Relaxed structures from a DFT study of Pt on La's site in La2O3 (Ia-3)

They can include metastable forms and reference structures, such as a clean host or a free molecule. Learned potentials proposed many of the starting structures, and made any amorphous part.

A periodic cell (La31O48Pt, charge -1), relaxed in r2SCAN with forces of up to 0.12 eV/Å left:
80
Lattice="0 0 -11.3787 0 11.3787 0 11.3787 0 0" pbc="T T T"
La 8.554 8.228 -11.372
O 4.352 1.684 -10.67
O 7.213 4.201 -10.268
O 1.592 7.283 -10.199
O 4.722 9.538 -10.195
O 9.973 9.94 -10.211
O 10.198 1.615 -9.975
O 1.13 4.176 -9.968
O 6.907 7.24 -9.938
O 7.165 1.133 -9.817
O 4.195 4.553 -9.817
O 9.921 6.832 -9.787
La 5.591 2.75 -8.958
La 0.015 8.51 -8.714
La 2.488 5.685 -8.551
La 8.166 5.665 -8.566
La 8.862 11.376 -8.548
La 11.366 2.881 -8.265
La 5.665 8.584 -8.275
O 1.48 1.315 -7.499
O 1.565 9.915 -7.47
O 9.869 4.52 -7.282
O 4.171 6.882 -7.342
O 7.152 10.249 -7.304
Pt 2.972 11.334 -7.3
O 4.411 1.498 -7.187
O 6.787 4.049 -7.201
O 1.034 7.096 -7.168
O 10.061 9.713 -7.174
O 9.826 1.433 -6.909
O 1.556 4.229 -6.854
O 7.249 7.134 -6.893
O 4.289 9.843 -6.793
La 0.137 11.227 -5.882
La 5.642 5.707 -5.76
La 2.703 8.295 -5.841
La 5.705 0.031 -5.713
La 2.81 2.54 -5.704
La 8.507 3.153 -5.747
La 11.34 5.65 -5.672
La 8.492 8.84 -5.702
O 7.281 1.479 -4.569
O 4.087 4.246 -4.585
O 9.765 7.148 -4.502
O 1.586 9.885 -4.393
O 1.151 1.574 -4.288
O 4.538 7.296 -4.283
O 10.158 4.072 -4.234
O 7.136 4.561 -4.159
O 6.855 9.83 -4.248
O 9.949 10.2 -4.163
O 4.242 1.213 -4.075
O 1.421 6.883 -4.15
La 5.691 2.875 -3.188
La 11.362 8.555 -3.164
La 2.525 0.028 -2.866
La 8.236 0.006 -2.911
La 3.168 5.735 -2.946
La 8.828 5.69 -2.855
La 0.003 2.875 -2.579
La 5.714 8.542 -2.586
O 1.434 4.582 -1.679
O 4.24 10.197 -1.685
O 9.955 1.145 -1.601
O 7.147 6.859 -1.584
O 6.926 1.602 -1.542
O 4.535 4.202 -1.539
O 10.192 7.296 -1.457
O 1.164 9.842 -1.331
O 1.547 1.508 -1.196
O 9.792 4.237 -1.174
O 4.076 7.17 -1.227
O 7.371 9.917 -1.234
La 11.315 0.124 -0.098
La 2.856 3.225 -0.077
La 2.978 8.805 -0.08
La 8.49 2.541 -0.023
La 5.68 5.711 -0.006
La 11.372 5.738 -0.026
La 5.691 11.362 -0.036

A periodic cell (La31O48Pt, atomic moments summing to 0.9 μB), relaxed in r2SCAN with forces of up to 0.33 eV/Å left:
80
Lattice="0 0 -11.3787 0 11.3787 0 11.3787 0 0" pbc="T T T"
La 0.017 5.689 -11.374
La 2.822 3.13 -11.333
La 2.764 8.914 -11.33
La 0.006 11.356 -11.346
O 7.275 4.23 -10.206
O 1.605 7.109 -10.211
O 9.707 9.903 -10.221
O 4.153 1.318 -10.041
O 1.262 10.042 -9.963
O 10.21 1.587 -9.934
O 1.191 4.105 -9.926
O 6.819 7.288 -9.928
O 7.197 1.19 -9.825
O 4.245 4.473 -9.785
O 9.9 6.822 -9.807
O 4.447 9.871 -9.834
La 5.748 2.861 -8.875
La 11.37 8.539 -8.854
La 2.532 5.687 -8.531
La 8.218 5.69 -8.53
Pt 4.169 11.377 -8.534
La 8.864 11.374 -8.535
La 11.374 2.835 -8.211
La 5.753 8.515 -8.193
O 9.901 4.55 -7.26
O 4.246 6.905 -7.283
O 4.446 1.503 -7.233
O 7.196 10.188 -7.239
O 1.262 1.332 -7.1
O 6.821 4.081 -7.14
O 1.191 7.272 -7.14
O 10.213 9.792 -7.131
O 4.152 10.056 -7.028
O 1.604 4.267 -6.852
O 7.271 7.145 -6.857
O 9.705 1.472 -6.847
La 0.004 0.02 -5.714
La 5.752 0.006 -5.662
La 2.766 2.462 -5.738
La 8.547 3.195 -5.672
La 0.015 5.689 -5.694
La 5.668 5.693 -5.674
La 2.823 8.245 -5.731
La 8.553 8.856 -5.676
O 1.62 9.925 -4.553
O 7.27 1.467 -4.529
O 4.092 4.231 -4.529
O 9.803 7.14 -4.529
O 1.184 1.576 -4.162
O 10.242 4.102 -4.213
O 4.509 7.309 -4.249
O 6.822 9.805 -4.227
O 4.249 1.143 -4.149
O 7.136 4.54 -4.094
O 1.498 6.873 -4.142
O 9.898 10.2 -4.08
La 5.662 2.853 -3.187
La 0.018 8.539 -3.187
La 8.218 0.002 -2.843
La 3.164 5.692 -2.842
La 8.876 5.686 -2.844
La 2.531 11.374 -2.842
La 0.016 2.835 -2.501
La 5.66 8.526 -2.503
O 9.901 1.174 -1.606
O 7.137 6.838 -1.594
O 6.819 1.571 -1.462
O 1.498 4.5 -1.548
O 10.239 7.275 -1.475
O 1.18 9.799 -1.523
O 4.251 10.234 -1.533
O 4.505 4.065 -1.442
O 9.805 4.235 -1.157
O 4.097 7.146 -1.156
O 7.272 9.909 -1.162
O 1.621 1.45 -1.135
La 8.55 2.517 -0.016
La 5.67 5.676 -0.019
La 8.546 8.182 -0.012
La 5.756 11.37 -0.023

A periodic cell (La63O96Pt, charge +1), relaxed in r2SCAN:
160
Lattice="-11.3787 -11.3787 0 -11.3787 0 -11.3787 0 -11.3787 -11.3787" pbc="T T T"
La -22.655 -22.679 -22.694
O -12.837 -12.817 -21.583
O -15.88 -15.483 -21.293
O -18.536 -18.244 -21.175
La -14.548 -17.073 -19.918
La -13.851 -11.378 -19.912
La -17.051 -14.225 -19.582
La -11.286 -8.564 -19.61
O -9.6 -10.35 -18.85
O -18.216 -21.491 -18.743
O -18.527 -15.904 -18.655
O -15.575 -12.537 -18.653
O -15.995 -18.726 -18.536
O -12.51 -12.986 -18.538
O -21.131 -18.578 -18.247
O -15.474 -15.628 -18.226
O -12.833 -9.942 -18.24
La -14.249 -19.609 -17.075
La -22.729 -17.087 -17.072
La -17.077 -17.072 -17.065
La -11.405 -17.088 -17.057
La -19.905 -14.552 -17.067
La -14.208 -13.895 -17.066
La -11.271 -11.459 -17.131
La -17.05 -11.377 -17.071
La -8.479 -8.944 -17.147
O -15.534 -21.345 -15.953
O -18.655 -18.568 -15.94
O -12.974 -15.607 -15.894
O -9.791 -12.871 -15.855
O -15.454 -9.918 -15.915
O -10.177 -9.795 -15.709
O -12.575 -18.67 -15.607
O -18.224 -15.487 -15.596
O -15.888 -12.96 -15.588
O -12.525 -7.278 -15.617
O -15.62 -18.252 -15.482
O -21.283 -15.911 -15.481
O -9.935 -15.921 -15.481
O -12.803 -12.512 -15.524
O -7.148 -10.242 -15.55
La -17.078 -19.929 -14.565
La -11.387 -14.224 -14.537
La -19.575 -17.068 -14.223
La -13.918 -17.066 -14.219
La -14.537 -11.369 -14.227
La -8.855 -11.389 -14.223
La -3.159 -11.39 -14.213
La -13.878 -5.69 -14.225
La -11.388 -19.909 -13.905
La -17.077 -14.206 -13.88
La -5.68 -14.238 -13.879
La -11.358 -8.536 -13.922
O -9.933 -18.216 -12.963
O -15.621 -15.883 -12.958
O -7.142 -12.529 -12.969
O -12.83 -10.207 -12.972
O -9.907 -6.847 -12.966
O -12.806 -21.621 -12.919
O -18.53 -12.517 -12.897
O -4.511 -9.798 -12.856
O -12.572 -15.463 -12.832
O -10.216 -12.954 -12.83
O -15.913 -9.771 -12.837
O -6.847 -7.268 -12.849
O -12.525 -4.103 -12.83
O -21.561 -12.965 -12.738
O -9.788 -9.909 -12.57
O -12.974 -18.527 -12.547
O -18.656 -15.568 -12.506
O -7.267 -15.61 -12.536
O -15.536 -12.792 -12.488
O -4.079 -12.841 -12.528
O -12.933 -7.151 -12.543
La -8.576 -19.578 -11.366
La -11.402 -17.05 -11.386
La -14.248 -14.525 -11.366
La -8.53 -13.891 -11.375
La -11.373 -11.368 -11.374
La -5.677 -11.381 -11.375
La -17.094 -11.309 -11.375
La -2.833 -8.862 -11.377
La -14.212 -8.847 -11.381
La -8.531 -8.207 -11.381
La -17.058 -5.695 -11.38
La -11.358 -5.676 -11.375
La -5.702 -5.684 -11.376
La -14.181 -3.16 -11.361
La -19.864 -13.817 -11.299
O -9.805 -15.594 -10.223
O -12.969 -12.824 -10.217
O -7.263 -9.918 -10.224
O -15.499 -7.164 -10.21
O -4.101 -7.132 -10.218
O -9.758 -4.184 -10.201
O -19.057 -9.984 -10.076
O -10.247 -18.618 -9.924
O -15.993 -15.412 -9.905
O -6.837 -12.966 -9.914
O -12.557 -9.799 -9.906
O -1.131 -9.772 -9.907
O -10.219 -7.273 -9.914
O -12.874 -15.881 -9.796
O -9.912 -12.532 -9.793
O -15.642 -10.191 -9.809
O -4.2 -10.223 -9.79
O -7.153 -6.857 -9.79
O -12.809 -4.509 -9.763
O -18.219 -12.652 -9.702
O -9.603 -1.03 -9.597
La -11.383 -14.216 -8.866
La -17.111 -8.556 -8.87
La -5.676 -8.537 -8.864
La -11.292 -2.818 -8.837
La -8.859 -17.052 -8.545
Pt -19.464 -11.381 -8.533
La -13.917 -11.38 -8.532
La -8.194 -11.381 -8.532
La -8.865 -5.71 -8.526
La -3.167 -5.69 -8.524
La -11.386 -8.546 -8.198
La -5.734 -2.827 -8.196
O -15.64 -12.571 -7.256
O -9.914 -10.229 -7.273
O -12.875 -6.877 -7.268
O -1.425 -6.872 -7.306
O -7.159 -4.52 -7.273
O -10.213 -15.49 -7.155
O -12.555 -12.96 -7.158
O -6.839 -9.792 -7.151
O -4.501 -7.279 -7.153
O -10.252 -4.145 -7.145
O -7.686 -1.4 -6.994
O -4.118 -4.22 -6.856
O -7.256 -12.842 -6.842
O -12.971 -9.933 -6.846
O -9.807 -7.166 -6.843
La -14.208 -13.913 -5.684
La -11.376 -11.388 -5.69
La -8.533 -8.869 -5.69
La -2.8 -8.222 -5.709
La -5.681 -5.688 -5.688
La -8.578 -3.186 -5.705
La -5.707 -0.071 -5.69
O -9.788 -12.85 -4.5
O -7.269 -7.149 -4.532
O -1.55 -4.231 -4.528
O -10.219 -9.803 -4.235
O -6.847 -4.087 -4.235
O -4.532 -1.61 -4.228
O -12.831 -12.55 -4.091
O -7.142 -10.229 -4.099
O -4.202 -6.849 -4.121
La -5.679 -8.52 -3.187
La -11.358 -14.225 -3.148
La -8.857 -11.37 -2.845
La -8.208 -5.69 -2.846
O -4.202 -4.534 -1.568
O -6.847 -7.293 -1.455
O -9.793 -9.89 -1.212

A periodic cell (La63O96Pt, charge +3, atomic moments summing to 1.8 μB), relaxed in r2SCAN:
160
Lattice="-11.3787 -11.3787 0 -11.3787 0 -11.3787 0 -11.3787 -11.3787" pbc="T T T"
La -22.704 -22.675 -22.721
O -12.837 -12.821 -21.58
O -15.885 -15.5 -21.291
O -18.544 -18.318 -21.175
La -14.545 -17.067 -19.911
La -13.866 -11.379 -19.914
La -17.058 -14.225 -19.587
La -11.334 -8.534 -19.623
O -9.619 -10.389 -18.9
O -18.278 -21.544 -18.769
O -18.527 -15.918 -18.66
O -15.578 -12.546 -18.654
O -16.002 -18.753 -18.532
O -12.518 -12.985 -18.53
O -21.146 -18.6 -18.253
O -15.477 -15.64 -18.219
O -12.838 -9.935 -18.246
La -14.23 -19.604 -17.069
La -22.736 -17.082 -17.069
La -17.082 -17.069 -17.062
La -11.411 -17.1 -17.064
La -19.908 -14.55 -17.071
La -14.219 -13.909 -17.071
La -11.325 -11.456 -17.1
La -8.487 -8.913 -17.111
O -15.527 -21.347 -15.96
O -18.67 -18.574 -15.937
O -12.967 -15.609 -15.89
O -9.768 -12.864 -15.891
O -15.456 -9.913 -15.916
O -10.172 -9.784 -15.719
O -12.567 -18.672 -15.6
O -18.224 -15.493 -15.598
O -15.88 -12.963 -15.587
O -7.134 -10.232 -15.562
O -12.535 -7.276 -15.619
O -15.622 -18.255 -15.482
O -21.289 -15.914 -15.486
O -9.916 -15.912 -15.499
O -12.794 -12.507 -15.524
La -17.074 -19.913 -14.545
La -11.386 -14.225 -14.536
La -19.589 -17.064 -14.224
La -13.922 -17.066 -14.22
La -14.53 -11.356 -14.25
La -8.848 -11.387 -14.222
La -3.152 -11.395 -14.197
La -13.885 -5.689 -14.223
La -11.39 -19.908 -13.908
La -17.075 -14.217 -13.9
La -5.685 -14.232 -13.874
La -11.364 -8.528 -13.919
O -15.622 -15.875 -12.963
O -7.141 -12.527 -12.972
O -12.838 -10.202 -12.977
O -9.911 -6.842 -12.963
O -12.796 -21.625 -12.919
O -9.915 -18.223 -12.948
O -18.515 -12.521 -12.884
O -4.505 -9.794 -12.86
O -12.565 -15.457 -12.842
O -10.215 -12.95 -12.848
O -15.925 -9.791 -12.835
O -6.849 -7.261 -12.85
O -12.534 -4.1 -12.828
O -21.555 -12.97 -12.725
O -12.968 -18.524 -12.552
O -9.786 -9.907 -12.578
O -18.67 -15.557 -12.508
O -7.259 -15.616 -12.532
O -15.526 -12.787 -12.487
O -4.076 -12.843 -12.532
O -12.939 -7.148 -12.533
La -8.614 -19.528 -11.401
La -11.41 -17.034 -11.383
La -14.229 -14.529 -11.372
La -8.531 -13.89 -11.375
La -17.009 -11.366 -11.417
La -11.372 -11.368 -11.38
La -5.681 -11.378 -11.369
La -14.208 -8.847 -11.384
La -2.848 -8.846 -11.376
La -8.534 -8.207 -11.377
La -17.056 -5.699 -11.377
La -11.36 -5.673 -11.38
La -5.705 -5.687 -11.386
La -14.193 -3.163 -11.362
La -19.869 -13.843 -11.333
O -9.799 -15.6 -10.219
O -12.972 -12.824 -10.221
O -7.262 -9.911 -10.225
O -15.509 -7.178 -10.182
O -4.104 -7.118 -10.225
O -9.768 -4.156 -10.192
O -10.257 -18.613 -9.937
O -16.001 -15.385 -9.912
O -6.839 -12.965 -9.917
O -19.287 -10.083 -9.906
O -12.565 -9.798 -9.91
O -1.143 -9.768 -9.916
O -10.216 -7.256 -9.913
O -12.877 -15.879 -9.807
O -9.917 -12.536 -9.799
O -15.664 -10.197 -9.807
O -4.203 -10.211 -9.791
O -7.152 -6.837 -9.79
O -18.278 -12.595 -9.676
O -12.813 -4.507 -9.745
O -9.62 -0.988 -9.547
La -11.38 -14.215 -8.865
La -5.686 -8.532 -8.862
La -17.064 -8.536 -8.842
La -11.337 -2.844 -8.823
La -8.861 -17.06 -8.538
Pt -19.572 -11.379 -8.534
La -13.907 -11.38 -8.533
La -8.198 -11.378 -8.535
La -8.864 -5.701 -8.532
La -3.169 -5.69 -8.533
La -11.38 -8.546 -8.204
La -5.683 -2.846 -8.225
O -15.662 -12.562 -7.258
O -9.918 -10.226 -7.269
O -12.876 -6.88 -7.26
O -1.434 -6.871 -7.325
O -7.167 -4.439 -7.275
O -10.21 -15.503 -7.158
O -12.561 -12.958 -7.157
O -6.839 -9.793 -7.152
O -4.508 -7.261 -7.157
O -7.911 -1.297 -7.162
O -10.256 -4.145 -7.132
O -9.801 -7.158 -6.85
O -4.132 -4.203 -6.882
O -7.26 -12.847 -6.848
O -12.974 -9.932 -6.845
La -14.204 -13.911 -5.684
La -11.375 -11.386 -5.686
La -5.681 -11.382 -5.7
La -8.534 -8.868 -5.696
La -2.815 -8.214 -5.707
La -5.684 -5.685 -5.694
La -8.614 -3.231 -5.668
La -17.007 -11.391 -5.65
O -9.787 -12.85 -4.494
O -7.265 -7.14 -4.536
O -1.558 -4.229 -4.533
O -10.218 -9.804 -4.22
O -6.864 -4.08 -4.239
O -4.543 -1.587 -4.234
O -12.837 -12.554 -4.088
O -7.143 -10.228 -4.098
O -4.215 -6.838 -4.131
La -5.686 -8.523 -3.196
La -11.361 -14.228 -3.148
La -8.85 -11.371 -2.849
La -8.19 -5.687 -2.844
O -4.213 -4.538 -1.56
O -6.866 -7.299 -1.453
O -9.768 -9.893 -1.179

A periodic cell (La63O96Pt, charge -1), relaxed in r2SCAN:
160
Lattice="-11.3787 -11.3787 0 -11.3787 0 -11.3787 0 -11.3787 -11.3787" pbc="T T T"
La -11.399 -11.402 -22.732
O -13.069 -12.846 -21.596
O -15.93 -15.503 -21.293
O -18.516 -18.27 -21.164
La -14.554 -17.07 -19.911
La -13.936 -11.38 -19.912
La -17.068 -14.231 -19.58
La -11.406 -8.543 -19.588
O -18.523 -15.915 -18.652
O -18.29 -21.186 -18.568
O -15.63 -12.549 -18.636
O -15.905 -18.678 -18.514
O -12.58 -12.964 -18.516
O -10.137 -10.046 -18.481
O -21.169 -18.49 -18.237
O -15.484 -15.614 -18.223
O -13.066 -9.914 -18.229
La -14.2 -19.571 -17.056
La -22.749 -17.077 -17.072
La -17.075 -17.08 -17.06
La -19.908 -14.56 -17.069
La -14.233 -13.895 -17.051
La -17.072 -11.38 -17.056
La -11.394 -11.359 -17.094
La -8.598 -8.921 -17.13
O -15.471 -21.283 -15.922
O -18.654 -18.535 -15.915
O -12.95 -15.609 -15.912
O -9.783 -12.838 -15.918
O -15.497 -9.911 -15.887
O -12.515 -18.643 -15.596
O -18.22 -15.482 -15.601
O -15.927 -12.958 -15.588
O -12.537 -7.28 -15.601
O -15.597 -18.228 -15.478
O -21.285 -15.91 -15.485
O -9.889 -15.89 -15.505
O -12.862 -12.559 -15.451
O -7.135 -10.246 -15.517
O -10.217 -9.812 -15.548
La -17.088 -19.915 -14.575
La -11.365 -14.217 -14.564
La -19.575 -17.067 -14.219
La -13.882 -17.067 -14.222
La -14.555 -11.383 -14.218
La -8.854 -11.376 -14.238
La -3.177 -11.375 -14.226
La -13.892 -5.69 -14.224
La -11.368 -19.918 -13.88
La -17.088 -14.218 -13.87
La -5.691 -14.224 -13.906
La -11.37 -8.537 -13.892
O -12.866 -21.575 -12.993
O -15.597 -15.906 -12.968
O -7.149 -12.547 -12.962
O -12.838 -10.224 -12.96
O -9.909 -6.85 -12.963
O -9.89 -18.245 -12.942
O -21.598 -12.946 -12.901
O -18.517 -12.509 -12.933
O -4.549 -9.801 -12.856
O -12.515 -15.49 -12.848
O -10.206 -12.969 -12.846
O -15.918 -9.799 -12.825
O -6.84 -7.274 -12.844
O -12.536 -4.1 -12.845
O -4.117 -12.848 -12.557
O -12.955 -18.527 -12.533
O -18.653 -15.596 -12.529
O -7.273 -15.615 -12.547
O -15.473 -12.85 -12.522
O -9.78 -9.92 -12.525
O -12.959 -7.146 -12.544
La -17.077 -17.052 -11.387
La -11.357 -17.081 -11.38
La -14.201 -14.561 -11.389
La -8.523 -13.9 -11.383
La -11.361 -11.383 -11.385
La -5.692 -11.379 -11.386
La -14.202 -8.864 -11.381
La -2.857 -8.863 -11.391
La -8.532 -8.199 -11.381
La -17.075 -5.714 -11.381
La -11.374 -5.685 -11.376
La -14.24 -3.188 -11.381
La -8.53 -19.651 -11.327
La -19.981 -13.837 -11.318
La -17.029 -11.397 -11.348
O -9.781 -15.61 -10.223
O -12.947 -12.85 -10.222
O -7.281 -9.915 -10.219
O -15.477 -7.155 -10.218
O -4.111 -7.145 -10.222
O -9.793 -4.271 -10.213
O -18.582 -9.999 -10.109
O -10.141 -1.335 -9.966
O -10.193 -18.658 -9.93
O -15.904 -15.458 -9.931
O -18.293 -12.951 -9.878
O -6.843 -12.965 -9.916
O -12.493 -9.793 -9.92
O -1.203 -9.797 -9.93
O -10.212 -7.279 -9.913
O -12.834 -15.919 -9.797
O -9.902 -12.544 -9.797
O -15.513 -10.198 -9.815
O -4.253 -10.212 -9.806
O -7.147 -6.845 -9.797
O -12.866 -4.557 -9.813
La -11.362 -14.235 -8.867
La -17.029 -8.557 -8.86
La -5.692 -8.53 -8.866
La -11.407 -2.839 -8.858
La -8.851 -17.082 -8.533
Pt -18.505 -11.379 -8.534
La -13.853 -11.378 -8.535
La -8.197 -11.38 -8.534
La -8.851 -5.677 -8.539
La -3.176 -5.693 -8.535
La -11.363 -8.526 -8.201
La -5.647 -2.821 -8.209
O -15.51 -12.561 -7.253
O -9.904 -10.217 -7.273
O -12.831 -6.838 -7.27
O -1.486 -6.825 -7.256
O -7.134 -4.489 -7.288
O -10.21 -15.483 -7.158
O -6.845 -9.794 -7.151
O -4.552 -7.26 -7.153
O -12.493 -12.966 -7.149
O -10.19 -4.103 -7.14
O -7.201 -1.379 -6.959
O -7.278 -12.845 -6.85
O -12.948 -9.906 -6.845
O -9.779 -7.151 -6.848
O -4.096 -4.228 -6.85
La -14.2 -13.898 -5.688
La -17.024 -11.36 -5.721
La -11.367 -11.374 -5.683
La -8.527 -8.862 -5.686
La -2.861 -8.196 -5.688
La -11.351 -5.678 -5.687
La -5.697 -5.671 -5.689
La -8.524 -3.109 -5.746
O -9.784 -12.84 -4.547
O -7.277 -7.143 -4.524
O -1.578 -4.235 -4.526
O -6.862 -4.072 -4.254
O -10.212 -9.788 -4.224
O -4.537 -1.58 -4.244
O -12.838 -12.534 -4.107
O -7.152 -10.21 -4.108
O -4.242 -6.837 -4.097
La -11.37 -14.224 -3.177
La -5.696 -8.531 -3.163
La -8.859 -11.382 -2.837
La -8.21 -5.689 -2.847
O -4.241 -4.545 -1.595
O -6.865 -7.307 -1.438
O -9.786 -9.923 -1.153

A periodic cell (La63O96Pt, charge -3), relaxed in r2SCAN:
160
Lattice="-11.3787 -11.3787 0 -11.3787 0 -11.3787 0 -11.3787 -11.3787" pbc="T T T"
La -22.733 -22.718 -22.72
O -12.986 -12.834 -21.619
O -15.907 -15.469 -21.298
O -18.536 -18.176 -21.156
La -14.551 -17.069 -19.921
La -13.851 -11.379 -19.913
Pt -9.958 -11.379 -19.912
La -17.057 -14.215 -19.582
La -11.371 -8.539 -19.605
O -18.53 -15.889 -18.655
O -15.621 -12.519 -18.658
O -15.835 -18.586 -18.555
O -12.641 -13.055 -18.505
O -9.925 -10.018 -18.453
O -17.96 -20.851 -18.284
O -21.147 -18.471 -18.211
O -15.498 -15.596 -18.234
O -12.985 -9.921 -18.205
La -14.233 -19.577 -17.08
La -22.744 -17.064 -17.071
La -17.071 -17.093 -17.099
La -19.897 -14.548 -17.062
La -14.248 -13.904 -17.052
La -11.354 -11.414 -17.105
La -8.472 -8.848 -17.065
O -15.421 -21.27 -15.856
O -18.631 -18.499 -15.865
O -12.968 -15.616 -15.902
O -9.806 -12.862 -15.888
O -15.492 -9.904 -15.919
O -12.547 -18.651 -15.609
O -18.203 -15.475 -15.621
O -15.934 -12.937 -15.606
O -10.225 -9.827 -15.553
O -12.524 -7.268 -15.597
O -15.6 -18.209 -15.499
O -21.28 -15.896 -15.48
O -9.93 -15.921 -15.468
O -12.842 -12.553 -15.477
O -7.144 -10.219 -15.418
La -17.053 -19.915 -14.554
La -11.383 -14.226 -14.553
La -19.566 -17.065 -14.223
La -13.896 -17.066 -14.221
La -14.543 -11.373 -14.223
La -8.864 -11.382 -14.235
La -3.164 -11.378 -14.219
La -13.883 -5.688 -14.223
La -11.386 -19.906 -13.894
La -17.053 -14.214 -13.89
La -5.68 -14.217 -13.913
La -11.365 -8.547 -13.897
O -12.843 -21.577 -12.966
O -9.93 -18.214 -12.978
O -7.149 -12.552 -12.957
O -18.523 -12.533 -13.029
O -12.818 -10.226 -12.959
O -9.903 -6.858 -12.967
O -15.599 -15.922 -12.946
O -21.604 -12.926 -12.894
O -15.851 -9.791 -12.87
O -12.544 -15.48 -12.835
O -10.221 -12.977 -12.832
O -4.556 -9.815 -12.838
O -6.826 -7.278 -12.825
O -12.523 -4.106 -12.848
O -18.63 -15.633 -12.579
O -15.421 -12.862 -12.587
O -12.97 -18.516 -12.542
O -7.269 -15.595 -12.532
O -4.111 -12.849 -12.525
O -9.78 -9.924 -12.521
O -12.961 -7.154 -12.542
La -8.517 -19.598 -11.365
La -11.374 -17.068 -11.382
La -14.231 -14.556 -11.363
La -19.856 -13.907 -11.382
La -8.526 -13.896 -11.385
La -11.369 -11.38 -11.382
La -5.683 -11.388 -11.378
La -14.228 -8.872 -11.379
La -2.872 -8.849 -11.39
La -8.523 -8.206 -11.386
La -17.065 -5.696 -11.375
La -11.368 -5.69 -11.377
La -14.211 -3.172 -11.38
La -17.082 -11.416 -11.326
La -5.691 -5.66 -11.345
O -18.372 -9.695 -10.557
O -9.795 -15.591 -10.229
O -17.967 -13.283 -10.161
O -12.945 -12.849 -10.22
O -7.277 -9.922 -10.22
O -4.122 -7.159 -10.207
O -15.469 -7.145 -10.239
O -9.77 -4.285 -10.234
O -9.93 -1.362 -9.993
O -10.232 -18.62 -9.907
O -15.834 -15.548 -9.889
O -6.854 -12.966 -9.911
O -12.511 -9.791 -9.922
O -1.264 -9.702 -9.939
O -10.218 -7.299 -9.923
O -12.818 -15.915 -9.78
O -9.907 -12.534 -9.79
O -15.552 -10.243 -9.779
O -4.244 -10.236 -9.786
O -7.153 -6.866 -9.792
O -12.835 -4.535 -9.816
La -11.371 -14.224 -8.864
La -17.104 -8.587 -8.881
La -5.682 -8.542 -8.863
La -11.373 -2.842 -8.84
La -8.864 -17.061 -8.535
La -13.872 -11.379 -8.535
La -8.202 -11.378 -8.536
La -8.864 -5.698 -8.534
La -3.171 -5.686 -8.52
La -11.372 -8.534 -8.204
La -5.727 -2.79 -8.187
O -15.551 -12.514 -7.288
O -9.91 -10.226 -7.279
O -12.818 -6.841 -7.287
O -1.455 -6.843 -7.25
O -7.158 -4.578 -7.29
O -6.856 -9.789 -7.158
O -10.23 -4.139 -7.162
O -10.213 -15.457 -7.147
O -12.51 -12.965 -7.147
O -4.529 -7.289 -7.146
O -7.275 -12.833 -6.851
O -12.948 -9.907 -6.849
O -9.796 -7.167 -6.84
O -4.091 -4.235 -6.825
O -6.993 -1.682 -6.509
La -14.227 -13.885 -5.69
La -11.375 -11.376 -5.686
La -5.681 -11.363 -5.691
La -17.08 -11.341 -5.738
La -8.53 -8.861 -5.685
La -2.833 -8.203 -5.684
La -11.372 -5.689 -5.684
La -5.691 -5.684 -5.692
La -8.514 -3.158 -5.7
O -9.782 -12.831 -4.55
O -7.275 -7.16 -4.535
O -1.581 -4.221 -4.526
O -10.225 -9.778 -4.237
O -6.838 -4.146 -4.202
O -4.47 -1.586 -4.197
O -12.82 -12.528 -4.107
O -7.151 -10.202 -4.113
O -4.221 -6.85 -4.092
La -11.364 -14.206 -3.171
La -5.683 -8.536 -3.153
La -8.865 -11.374 -2.836
La -8.201 -5.687 -2.844
O -4.218 -4.526 -1.595
O -6.84 -7.23 -1.486
O -9.806 -9.894 -1.182
